Calculated properties

At the HSE06@PBE level, Sb4S4BrI3 [Pm] (-0.5% uniaxial strain along [001]) shows a theoretical smallest direct gap of 2.160 eV.
According to HSE06@PBE, TlAlF4 [P4/mmm, #123] (ε = +3% along [001], all other strain components zero) has a theoretical smallest direct gap of 5.481 eV.
At the HSE06 level, Ga2Al4NAs5 [P3m1, #156] shows a theoretical smallest direct gap of 0.427 eV.
At the GW (G0W0@PBE) level, ScTlS2 [P63/mmc, #194] shows a theoretical smallest direct gap of 2.931 eV.
At the HSE06@PBE level, trigonal Rb2GeF6 shows a theoretical smallest direct gap of 8.092 eV.
According to PBE0@PBE, BaLiTeF [P4/nmm, #129] has a theoretical smallest direct gap of 4.057 eV.
At the HSE06 level, pyrochlore Lu2Zr2O7 shows a theoretical smallest direct gap of 3.950 eV.
At the HSE06@PBE level, ordered Ga0.75Al0.25N [P3m1, #156] ((0001) biaxial strain, ε = +3%) shows a theoretical smallest direct gap of 3.208 eV. As measured, Ga0.75Al0.25N (alloy, P63mc) has a band gap of 3.95 eV (film, 106 nm, 300 K, spectroscopic ellipsometry).
According to HSE06, SrPbSnTiO6 [I-4, #82] has a theoretical smallest direct gap of 4.487 eV.
At the HSE06@PBE level, laffittite (AgHgAsS3) ((010) biaxial strain, ε = -0.8%) shows a theoretical smallest direct gap of 2.196 eV. In the lab, unstrained AgHgAsS3 (Cc) shows an optical gap of 1.9 eV (at an unstated temperature).
According to PW91, GeSc2SeTe3 [Imm2, #44] has a theoretical smallest direct gap of 0.247 eV.
According to GW (G0W0@PBEsol), rhombohedral Bi2Se3 [R-3m] has a theoretical smallest direct gap of 0.407 eV. As measured, it has a band gap of 0.3 eV (298 K).
According to PBE0@PBE, ordered Mg0.125Zn0.875O [Pm, #6] has a theoretical smallest direct gap of 3.475 eV.
According to HSE06@PBE, GeSiO4 [F-43m] has a theoretical smallest direct gap of 6.304 eV.
At the GW (G0W0@LDA) level, layered hexagonal ScN shows a theoretical smallest direct gap of 2.348 eV. Experiment gives ScN (rock-salt, Fm-3m) a smallest direct gap of 2.1 eV.
According to GW (G0W0@PBE), La2O3 [P6/mmm] (started as P321) has a theoretical smallest direct gap of 2.985 eV. Experimentally, La2O3 (C-form, Ia-3) has an optical gap of 5.6 eV (film, onset of strong absorption, UV absorption edge).
According to r2SCAN, 8H-ZnS [P63mc] has a theoretical smallest direct gap of 2.599 eV. When it is measured, the band gap is 3.83 eV (8H).
At the HSE06@PBE level, BaSrZr2O6 [P4/mmm] shows a theoretical smallest direct gap of 5.436 eV.
According to GW (G0W0@PBE), NaCl-type KH has a theoretical smallest direct gap of 6.121 eV.
At the PBE level, CaCo2O4 [Pmmn, #59] shows a theoretical smallest direct gap of 0.966 eV.
According to PBEsol, ordered MgS0.5Se0.5 [R3m, #160] has a theoretical smallest direct gap of 2.602 eV.
At the r2SCAN level, ordered Cd0.5Zn0.5Se [P3m1, #156] (under 6 GPa) shows a theoretical smallest direct gap of 1.439 eV. As measured, Cd0.5Zn0.5Se (alloy, F-43m) at ambient pressure has a band gap of 2.1 eV (experimental value quoted from Adachi's 2009 compilation).
According to HSE06, ordered W0.75Mo0.25Se2 [Pmm2, #25] has a theoretical smallest direct gap of 1.616 eV.
At the PBEsol level, ordered W0.75Mo0.25O3 [I4mm, #107] ((100) biaxial strain, ε = +1.5%) shows a theoretical smallest direct gap of 0.336 eV.
According to HSE06, ordered Mg0.5Zn0.5Se0.5Te0.5 [Pmm2, #25] ((001) biaxial strain, ε = +1.5%) has a theoretical smallest direct gap of 2.239 eV.
According to PBE, In2AlP2As [P3m1, #156] ((0001) in-plane biaxial strain of +3%, no out-of-plane cell relaxation) has a theoretical smallest direct gap of 0.444 eV.
According to mBJ, Si3As3N [P63/m, #176] ((0001) biaxial strain, ε = +3%) has a theoretical smallest direct gap of 1.093 eV.
At the PBE level, PbZrO3 [Pm-3m] (at 6 GPa) shows a theoretical smallest direct gap of 2.424 eV.
At the PBEsol level, ordered ZnS0.6Se0.4 [R3m, #160] shows a theoretical smallest direct gap of 1.414 eV.
According to HSEsol, a 2D sheet of ordered In0.5Ga0.5S0.5Se0.5 has a theoretical smallest direct gap of 2.134 eV.
According to HSEsol, half-Heusler MgLiN has a theoretical smallest direct gap of 3.423 eV. In the lab, MgLiN (alloy, Fm-3m) shows a band gap of 3.3 eV.
According to HSE06, ScSi2NbO8 [I-4m2] (on the lattice of LuSi2NbO8) has a theoretical smallest direct gap of 4.323 eV.